Computed values

- GeO2 (space group C2/m), temperature: 300: Boltzmann equation in the hybrid HSE06 mean phonon thermal conductivity at 300 K from Boltzmann transport with the HSE06 hybrid functional 29.90 W m-1 K-1, κ_L along the lowest-κ_L direction (HSE06, 300 K) 18.51 W m-1 K-1, κ_L,max/κ_L,min (HSE06, 300 K) 2.5, mode-averaged phonon linewidth normalized by frequency at 300 K with the HSE06 hybrid functional 0.9 %, coherence (tunnelling) conductivity normalised to total κ_L at 300 K (HSE06 + BTE) 1.74 %; vs measured: GeO2 (P42/mnm): thermal conductivity = 52.9 W/(m K) (film, 1100 nm, along c, 300 K, time-domain thermoreflectance)
- La4Ag3AuTe8 (space group P1), temperature: 300: Boltzmann equation in the hybrid HSE06 mean phonon thermal conductivity at 300 K from Boltzmann transport with the HSE06 hybrid functional 0.41 W m-1 K-1, smallest principal value of the HSE06 BTE lattice thermal conductivity tensor at 300 K 0.33 W m-1 K-1, lattice thermal conductivity anisotropy ratio κ_max/κ_min at 300 K (BTE, HSE06) 1.48, mode-averaged phonon linewidth normalized by frequency at 300 K with the HSE06 hybrid functional 7.6 %, fraction of the lattice thermal conductivity due to wave-like tunneling at 300 K with the HSE06 hybrid functional 50 %
- MnCr2O4 (space group Fd-3m), temperature: 300, grain: 20: Boltzmann equation in the hybrid HSE06 (remark: without scattering by spins) mean phonon thermal conductivity at 300 K from Boltzmann transport with the HSE06 hybrid functional 37.05 W m-1 K-1, smallest principal value of the HSE06 BTE lattice thermal conductivity tensor at 300 K 37.05 W m-1 K-1, lattice thermal conductivity anisotropy ratio κ_max/κ_min at 300 K (BTE, HSE06) 1.00, isotropically averaged κ_ph for 20 nm grains at 300 K at the HSE06 level 8.2 W m-1 K-1
- MgSnP2 (space group P-4m2), temperature: 300: Boltzmann equation in the hybrid HSE06 mean phonon thermal conductivity at 300 K from Boltzmann transport with the HSE06 hybrid functional 28.70 W m-1 K-1, smallest principal value of the HSE06 BTE lattice thermal conductivity tensor at 300 K 22.25 W m-1 K-1, lattice thermal conductivity anisotropy ratio κ_max/κ_min at 300 K (BTE, HSE06) 1.44, avg. phonon linewidth/frequency (300 K, BTE, HSE06) 0.67 %, coherence (tunnelling) conductivity normalised to total κ_L at 300 K (HSE06 + BTE) 0.16 %
- Cs4Cu2Cd5S8 (space group C2), temperature: 300: Boltzmann equation in the hybrid HSE06 mean phonon thermal conductivity at 300 K from Boltzmann transport with the HSE06 hybrid functional 0.45 W m-1 K-1, smallest principal value of the HSE06 BTE lattice thermal conductivity tensor at 300 K 0.35 W m-1 K-1, lattice thermal conductivity anisotropy ratio κ_max/κ_min at 300 K (BTE, HSE06) 1.48, mode-averaged phonon linewidth normalized by frequency at 300 K with the HSE06 hybrid functional 5.4 %, fraction of the lattice thermal conductivity due to wave-like tunneling at 300 K with the HSE06 hybrid functional 38 %
- LiGa3SnP4 (space group R3m), temperature: 300: Boltzmann equation in the hybrid HSE06 mean phonon thermal conductivity at 300 K from Boltzmann transport with the HSE06 hybrid functional 13.71 W m-1 K-1, smallest principal value of the HSE06 BTE lattice thermal conductivity tensor at 300 K 4.01 W m-1 K-1, lattice thermal conductivity anisotropy ratio κ_max/κ_min at 300 K (BTE, HSE06) 4.62, avg. phonon linewidth/frequency (300 K, BTE, HSE06) 1.18 %, coherence (tunnelling) conductivity normalised to total κ_L at 300 K (HSE06 + BTE) 2.91 %
- ThRu4As10P2 (space group C2/m), temperature: 300: Boltzmann equation in the hybrid HSE06 (remark: k-mesh untested) mean phonon thermal conductivity at 300 K from Boltzmann transport with the HSE06 hybrid functional 5.27 W m-1 K-1, smallest principal value of the HSE06 BTE lattice thermal conductivity tensor at 300 K 5.08 W m-1 K-1, lattice thermal conductivity anisotropy ratio κ_max/κ_min at 300 K (BTE, HSE06) 1.08
- Sr10(AsO4)6(O2) (space group P-3), temperature: 300: Boltzmann equation in the hybrid HSE06 mean phonon thermal conductivity at 300 K from Boltzmann transport with the HSE06 hybrid functional 0.86 W m-1 K-1, smallest principal value of the HSE06 BTE lattice thermal conductivity tensor at 300 K 0.81 W m-1 K-1, lattice thermal conductivity anisotropy ratio κ_max/κ_min at 300 K (BTE, HSE06) 1.16, avg. phonon linewidth/frequency (300 K, BTE, HSE06) 7.30 %, coherence (tunnelling) conductivity normalised to total κ_L at 300 K (HSE06 + BTE) 55.00 %
- zircon (ZrSiO4), temperature: 300: Boltzmann equation in the hybrid HSE06 mean phonon thermal conductivity at 300 K from Boltzmann transport with the HSE06 hybrid functional 20.85 W m-1 K-1, smallest principal value of the HSE06 BTE lattice thermal conductivity tensor at 300 K 19.41 W m-1 K-1, lattice thermal conductivity anisotropy ratio κ_max/κ_min at 300 K (BTE, HSE06) 1.22, avg. phonon linewidth/frequency (300 K, BTE, HSE06) 0.90 %, coherence (tunnelling) conductivity normalised to total κ_L at 300 K (HSE06 + BTE) 1.94 %; vs measured: thermal conductivity = 6 W/(m K) (zircon)
- SrZnGaSi5As2 (space group P-3m1), temperature: 300: Boltzmann equation in the hybrid HSE06 mean phonon thermal conductivity at 300 K from Boltzmann transport with the HSE06 hybrid functional 12.17 W m-1 K-1, smallest principal value of the HSE06 BTE lattice thermal conductivity tensor at 300 K 2.61 W m-1 K-1, lattice thermal conductivity anisotropy ratio κ_max/κ_min at 300 K (BTE, HSE06) 6.50, avg. phonon linewidth/frequency (300 K, BTE, HSE06) 0.82 %, coherence (tunnelling) conductivity normalised to total κ_L at 300 K (HSE06 + BTE) 2.74 %
- KAlO2 (space group Pna21), temperature: 300: Boltzmann equation in the hybrid HSE06 mean phonon thermal conductivity at 300 K from Boltzmann transport with the HSE06 hybrid functional 2.55 W m-1 K-1, smallest principal value of the HSE06 BTE lattice thermal conductivity tensor at 300 K 2.34 W m-1 K-1, lattice thermal conductivity anisotropy ratio κ_max/κ_min at 300 K (BTE, HSE06) 1.16, avg. phonon linewidth/frequency (300 K, BTE, HSE06) 5.04 %, coherence (tunnelling) conductivity normalised to total κ_L at 300 K (HSE06 + BTE) 28.69 %
- CaTaNbO4 (space group Pma2), temperature: 300: Boltzmann equation in the hybrid HSE06 mean phonon thermal conductivity at 300 K from Boltzmann transport with the HSE06 hybrid functional 25.08 W m-1 K-1, κ_L along the lowest-κ_L direction (HSE06, 300 K) 8.12 W m-1 K-1, κ_L,max/κ_L,min (HSE06, 300 K) 4.3, mode-averaged phonon linewidth normalized by frequency at 300 K with the HSE06 hybrid functional 0.5 %, coherence (tunnelling) conductivity normalised to total κ_L at 300 K (HSE06 + BTE) 1.35 %
- YbYHf2Si8C3N11 (space group P1), temperature: 300: Boltzmann equation in the hybrid HSE06 mean phonon thermal conductivity at 300 K from Boltzmann transport with the HSE06 hybrid functional 2.72 W m-1 K-1, smallest principal value of the HSE06 BTE lattice thermal conductivity tensor at 300 K 2.48 W m-1 K-1, lattice thermal conductivity anisotropy ratio κ_max/κ_min at 300 K (BTE, HSE06) 1.18, avg. phonon linewidth/frequency (300 K, BTE, HSE06) 1.91 %, coherence (tunnelling) conductivity normalised to total κ_L at 300 K (HSE06 + BTE) 16.12 %
- Sr3UO6 (space group P21/c), temperature: 300: Boltzmann equation in the hybrid HSE06 mean phonon thermal conductivity at 300 K from Boltzmann transport with the HSE06 hybrid functional 1.64 W m-1 K-1, smallest principal value of the HSE06 BTE lattice thermal conductivity tensor at 300 K 1.58 W m-1 K-1, lattice thermal conductivity anisotropy ratio κ_max/κ_min at 300 K (BTE, HSE06) 1.07, mode-averaged phonon linewidth normalized by frequency at 300 K with the HSE06 hybrid functional 5.6 %, coherence (tunnelling) conductivity normalised to total κ_L at 300 K (HSE06 + BTE) 28.71 %
- ZnSnN2 (space group P-4m2), temperature: 300: Boltzmann equation in the hybrid HSE06 mean phonon thermal conductivity at 300 K from Boltzmann transport with the HSE06 hybrid functional 60.66 W m-1 K-1, smallest principal value of the HSE06 BTE lattice thermal conductivity tensor at 300 K 50.71 W m-1 K-1, lattice thermal conductivity anisotropy ratio κ_max/κ_min at 300 K (BTE, HSE06) 1.29, avg. phonon linewidth/frequency (300 K, BTE, HSE06) 0.38 %, coherence (tunnelling) conductivity normalised to total κ_L at 300 K (HSE06 + BTE) 0.13 %
- GaVO4 (space group Cmcm), temperature: 300: Boltzmann equation in the hybrid HSE06 mean phonon thermal conductivity at 300 K from Boltzmann transport with the HSE06 hybrid functional 11.17 W m-1 K-1, κ_L along the lowest-κ_L direction (HSE06, 300 K) 8.80 W m-1 K-1, lattice thermal conductivity anisotropy ratio κ_max/κ_min at 300 K (BTE, HSE06) 1.59, avg. phonon linewidth/frequency (300 K, BTE, HSE06) 1.89 %, coherence (tunnelling) conductivity normalised to total κ_L at 300 K (HSE06 + BTE) 3.28 %
- scheelite-type HfGeO4, temperature: 300: Boltzmann equation in the hybrid HSE06 mean phonon thermal conductivity at 300 K from Boltzmann transport with the HSE06 hybrid functional 12.57 W m-1 K-1, κ_L along the lowest-κ_L direction (HSE06, 300 K) 9.70 W m-1 K-1, lattice thermal conductivity anisotropy ratio κ_max/κ_min at 300 K (BTE, HSE06) 1.44, avg. phonon linewidth/frequency (300 K, BTE, HSE06) 1.08 %, coherence (tunnelling) conductivity normalised to total κ_L at 300 K (HSE06 + BTE) 2.96 %
- Ni5O8 (space group R-3m), temperature: 300: Boltzmann equation in the hybrid HSE06 (remark: without scattering by spins) mean phonon thermal conductivity at 300 K from Boltzmann transport with the HSE06 hybrid functional 29.03 W m-1 K-1, smallest principal value of the HSE06 BTE lattice thermal conductivity tensor at 300 K 11.95 W m-1 K-1, lattice thermal conductivity anisotropy ratio κ_max/κ_min at 300 K (BTE, HSE06) 3.14
- MoO3 (space group I4/m), temperature: 300: Boltzmann equation in the hybrid HSE06 mean phonon thermal conductivity at 300 K from Boltzmann transport with the HSE06 hybrid functional 3.55 W m-1 K-1, smallest principal value of the HSE06 BTE lattice thermal conductivity tensor at 300 K 1.92 W m-1 K-1, lattice thermal conductivity anisotropy ratio κ_max/κ_min at 300 K (BTE, HSE06) 3.55, avg. phonon linewidth/frequency (300 K, BTE, HSE06) 2.50 %, coherence (tunnelling) conductivity normalised to total κ_L at 300 K (HSE06 + BTE) 8.76 %
- CeHfSbO6 (space group P312), temperature: 300: Boltzmann equation in the hybrid HSE06 (remark: without scattering by spins) mean phonon thermal conductivity at 300 K from Boltzmann transport with the HSE06 hybrid functional 6.99 W m-1 K-1, smallest principal value of the HSE06 BTE lattice thermal conductivity tensor at 300 K 5.49 W m-1 K-1, lattice thermal conductivity anisotropy ratio κ_max/κ_min at 300 K (BTE, HSE06) 1.41
- P2S3 (space group P2/c), temperature: 300: Boltzmann equation in the hybrid HSE06+D3 mean phonon thermal conductivity at 300 K from Boltzmann transport with the HSE06 hybrid functional 4.27 W m-1 K-1, smallest principal value of the HSE06 BTE lattice thermal conductivity tensor at 300 K 0.84 W m-1 K-1, lattice thermal conductivity anisotropy ratio κ_max/κ_min at 300 K (BTE, HSE06) 9.60, avg. phonon linewidth/frequency (300 K, BTE, HSE06) 1.00 %, coherence (tunnelling) conductivity normalised to total κ_L at 300 K (HSE06 + BTE) 6.00 %
- Li2CuVS4 (space group P-42m), temperature: 300: Boltzmann equation in the hybrid HSE06 mean phonon thermal conductivity at 300 K from Boltzmann transport with the HSE06 hybrid functional 5.47 W m-1 K-1, smallest principal value of the HSE06 BTE lattice thermal conductivity tensor at 300 K 3.21 W m-1 K-1, lattice thermal conductivity anisotropy ratio κ_max/κ_min at 300 K (BTE, HSE06) 3.11, avg. phonon linewidth/frequency (300 K, BTE, HSE06) 2.80 %, coherence (tunnelling) conductivity normalised to total κ_L at 300 K (HSE06 + BTE) 1.75 %
- HgHfV2O8 (space group I-4), temperature: 300: Boltzmann equation in the hybrid HSE06 mean phonon thermal conductivity at 300 K from Boltzmann transport with the HSE06 hybrid functional 2.60 W m-1 K-1, smallest principal value of the HSE06 BTE lattice thermal conductivity tensor at 300 K 1.94 W m-1 K-1, lattice thermal conductivity anisotropy ratio κ_max/κ_min at 300 K (BTE, HSE06) 1.51, avg. phonon linewidth/frequency (300 K, BTE, HSE06) 3.34 %, coherence (tunnelling) conductivity normalised to total κ_L at 300 K (HSE06 + BTE) 21.68 %
- LaAgRu4O12 (space group C2/m), temperature: 300: Boltzmann equation in the hybrid HSE06 (remark: without scattering by spins) mean phonon thermal conductivity at 300 K from Boltzmann transport with the HSE06 hybrid functional 3.41 W m-1 K-1, smallest principal value of the HSE06 BTE lattice thermal conductivity tensor at 300 K 1.65 W m-1 K-1, lattice thermal conductivity anisotropy ratio κ_max/κ_min at 300 K (BTE, HSE06) 2.71